1. BaLaNiBiO6 (Cm, monoclinic), neutral antisite Bi on the La sublattice (BiLa), 40-atom cell: SCAN+rVV10 calculated energy gap between occupied and unoccupied states 0.000 eV
2. ordered In0.5Al0.5Sb (P-4m2, tetragonal): r2SCAN ΔHf -0.24 eV atom⁻¹
3. In4N2AsSb (Pmm2, orthorhombic): r2SCAN electronic density of states near the Fermi level (within about 0.4 eV) 0.188 states/eV per atom
4. HfTaNbWSi2 (Cm): PBEsol+DMFT largest long-lived d-shell local moment in the paramagnetic state 0.088 Bohr magnetons, maximum equal-time d-shell moment 1.725 Bohr magnetons, mass enhancement factor 1.026
5. CuInTe2 (Pmn21), (100) surface, 8.8 Å film: HSE06 E_vac − E_VBM 5.18 eV
6. Ga2AlN3 (P31m, trigonal): DD-RSH-CAM calculated maximum bandgap in the neighbourhood of the Fermi energy 4.579 eV, calculated energy gap between occupied and unoccupied states 4.579 eV [observed: Ga2AlN3 (alloy, P63mc): band gap 4.09 eV (film, photoluminescence peak)]
7. YScIn2N4 (P4mm, tetragonal), (110)-oriented surface, 11.7 Å film: r2SCAN EA 2.89 eV
8. La3MnAlS7 (P63, hexagonal), Lu substitutional on La (LuLa), 1 in 6: HSE06 (remark: not the ground state) a-axis lattice constant 10.10 Å, c-axis lattice parameter 6.162 Å, average distance from the impurity site to the 11 nearest atoms 3.133 Å, volume change per atom -1.937 %
9. BaLaAgS3 (P21/m, monoclinic): HSE06 volume per atom 25.4 Å3/atom
10. LaIrAl (Pnma, orthorhombic), (010)-oriented surface, 6.4 Å film: r2SCAN+SOC WF 3.18 eV
11. mercury(II) oxide (P3221, trigonal), Ir substitutional on Hg (IrHg), 8.33% Ir: rVV10 (remark: doubtful: the moment doesn't fit the electron count, so bands are partly filled on this k-mesh) net spin magnetisation per cell 1.232 Bohr magnetons, maximum local spin moment 0.686 Bohr magnetons
12. Ag2CrGaF8 (Cmmm, orthorhombic): PBEsol volume per atom 14.1 Å3/atom
13. ordered RbNa0.5Li0.5CuAs (Pm, monoclinic): PBEsol average distance from Na to its 8 nearest neighbors 3.026 Å, average distance from Li to its 8 nearest neighbors 2.958 Å
14. Fe2Pd6CuAg (Cm, monoclinic): PBEsol calculated E_gap 0.00 eV
15. MgY2Zn2Cd2 (C2/m, monoclinic): HSE06 calculated E_gap 0.00 eV
16. LaPt4Ni (P-31m, trigonal), Ga substitutional on Pt (GaPt) (6-fold site), 1 in 24: SOGGA11 electronic density of states near the Fermi level (within about 0.4 eV) 0.784 states/eV per atom
17. Pd5BiSe (P4/mmm), Pb substituting for Bi, 1 in 4: mBEEF (remark: doubtful: the average over energy may be far from the value at the Fermi level itself, and can even change the other way) electronic density of states near the Fermi level (within about 0.4 eV) 0.599 states/eV per atom
18. YInN2 (Pmmm, orthorhombic): SevenNet-l3i5 (machine-learned potential) ΔHf -0.74 eV atom⁻¹
19. Mn3N, (11-20) film, about 8 Å thick: PBEsol+DMFT largest long-lived d-shell local moment in the paramagnetic state 3.193 Bohr magnetons, maximum equal-time d-shell moment 3.458 Bohr magnetons
20. Fe6PdNi5 (Cmmm): PBEsol volume per atom 11.2 Å3/atom
21. RuPt4Cu2Al (P4/mmm), neutral Cu vacancy (next to 4 Al and 8 Pt), 32-atom cell, from the pure elements: MACE-MPA-0 (machine-learned potential) formation energy E_f 0.88 eV
22. Cu2HgGeSe2Te2 (Fmm2, orthorhombic), (110)-oriented surface, 8.9 Å film: PBEsol surface energy σ 0.46 J m⁻²
23. VNi5 (Cmmm), (100) surface, 3.5 Å film: r2SCAN surface energy σ 2.69 J m⁻²
24. TiCu3Al2 (P63/mmc, hexagonal), In substitutional on Al (InAl), 1 in 12: r2SCAN+SOC substitution energy 0.84 eV